DFT results

1. Ti5Co [P63/mmc], (10-10) surface, 4.7 Å film: WC E_vac − E_F 3.13 eV
2. triclinic copper tungstate [P-1], Ru(Cu) center, sublattice concentration 1/4: DFT (r2SCAN) (remark: not the ground state; doubtful: it includes the strain energy of another functional's geometry) energy of substitution 0.16 eV
3. AuAsO4 [I-4]: rSCAN calculated bandgap energy 2.31 eV
4. CoNiCu3Al5 [P4mm], (110) surface, 6.2 Å film: DFT-PBEsol maximum spin magnetic moment on a single atom 0.000 Bohr magnetons
5. SrVSi2O7 [P21/m]: PBEsol+DMFT highest long-lived on-site d-electron moment in the paramagnetic (PM) phase 1.043 Bohr magnetons, largest unscreened (instantaneous) d-shell local moment 1.599 Bohr magnetons
6. HfMo2O8, sheet: HSE12 ionization potential (IP) 10.31 eV
7. Ca2Pd3Si [R-3m]: r2SCAN+SOC (remark: doubtful: it includes the strain energy of another functional's geometry) formation enthalpy -0.83 eV/atom
8. Zr3Pt3ZnAl2, (010)-oriented slab, thickness ≈ 12 Å, indexed as {10-10} in the underlying hexagonal cell: HISS+SOC N(E) within ~0.2 eV of E_F 0.421 states/eV per atom
9. SrWGaO5 (110) [C2/c], slab thickness = 10.3 Å: DFT-PBEsol specific surface energy 0.80 J/m2
10. strontium titanate (SrTiO3) [P21/m], (010) surface, slab thickness = 7.7 Å: hybrid DFT (HSE06) calculated E_g (direct) 5.296 eV; vs lab value: bulk SrTiO3 (perovskite, Pm-3m): smallest direct gap 3.75 eV (ellipsometry)
11. Nb2Ru3Al (101) [P4/mmm], slab thickness = 11.7 Å: vdW-DF (remark: doubtful: it includes the strain energy of another functional's geometry) specific surface energy 2.55 J/m2
12. RuIn3, (100) film, about 10 Å thick, with Tl for the outermost In: HISS net spin moment 0.17 μB per atom
13. sodium hydrosulfide (NaHS) [R3m], (11-20) surface, slab thickness = 19.9 Å: hybrid DFT (HSE06) ionization potential (IP) 6.12 eV
14. VNiGe [P21/m], (001) surface, 13.4 Å film: TM E_vac − E_F 4.48 eV
15. TaNb7N5 [Amm2], V(Nb)⁰ center (site 1 of 4), vs. pure elements, 26 atoms/cell: PET-OMat-S (machine-learned potential) E_f 1.93 eV
16. NbVB2 [Pm]: vdW-DF2 (remark: doubtful: it includes the strain energy of another functional's geometry) mixing enthalpy with respect to Cmcm NbB and Cmcm VB 34.06 meV/atom